Calculations on Al1 O7 Sc1 Si2 in C2 with MACE-MPA-0 (machine-learned potential) (remark: without LO-TO splitting) yield a highest optical phonon frequency at Γ of 1053 1/cm.

Calculations on O4 Sc1 Ta1 in Cmmm with GGA-PBEsol (remark: without LO-TO splitting) yield a highest optical phonon frequency at Γ of 813 1/cm.

Calculations on Cs2 Ge1 I6 in Fm-3m with GGA-PBE (remark: without LO-TO splitting) yield a highest optical phonon frequency at Γ of 154 1/cm.

With GFN1-xTB (tight binding), we obtain for ordered Si$_{0.5}$Ge$_{0.25}$Sn$_{0.25}$ in P-4m2 ((110)-plane biaxial strain: +0.5%) (remark: without LO-TO splitting) a highest optical phonon frequency at Γ of 350 1/cm.

Calculations on Cd3 In1 in Pm-3m with GGA-PBE (remark: without LO-TO splitting) yield a highest optical phonon frequency at Γ of 109 1/cm.

Calculations on Ge2 W1 in I4/mmm (3 GPa) with PET-OMAD-S (machine-learned potential) (remark: without LO-TO splitting) yield a highest optical phonon frequency at Γ of 266 1/cm.

With PET-OMat-S (machine-learned potential), we obtain for In2 Ni1 O6 Sn1 in P-6m2 (remark: without LO-TO splitting) a highest optical phonon frequency at Γ of 668 1/cm.

Calculations on ordered Cd$_{0.25}$Hg$_{0.75}$Se in P-43m ((001)-plane biaxial strain: -1.5%) with Stillinger-Weber (force field) (remark: without LO-TO splitting) yield a highest optical phonon frequency at Γ of 236 1/cm.

With GGA-PBEsol, we obtain for monoclinic NiWO$_4$ (uniaxial strain ∥ [100]: +3%) (remark: not the ground state; without LO-TO splitting) a highest optical phonon frequency at Γ of 819 1/cm. Experimentally, unstrained NiWO4 (wolframite, monoclinic P2/c) has a highest zone-centre phonon of 890 cm⁻¹ (powder, Raman spectroscopy).

With EAM (force field), we obtain for Co1 Cu1 Pt1 in P3m1 (remark: without LO-TO splitting) a highest optical phonon frequency at Γ of 262 1/cm.

With rigid-ion Morse (force field), we obtain for ordered Sn$_{0.5}$Si$_{0.5}$O$_2$ in P2 (remark: without LO-TO splitting) a highest optical phonon frequency at Γ of 1005 1/cm.

Calculations on PbZrO3 in P4mm (-0.75% biaxial strain in the (001) plane) with GGA-PBE (remark: without LO-TO splitting) yield a highest optical phonon frequency at Γ of 544 1/cm.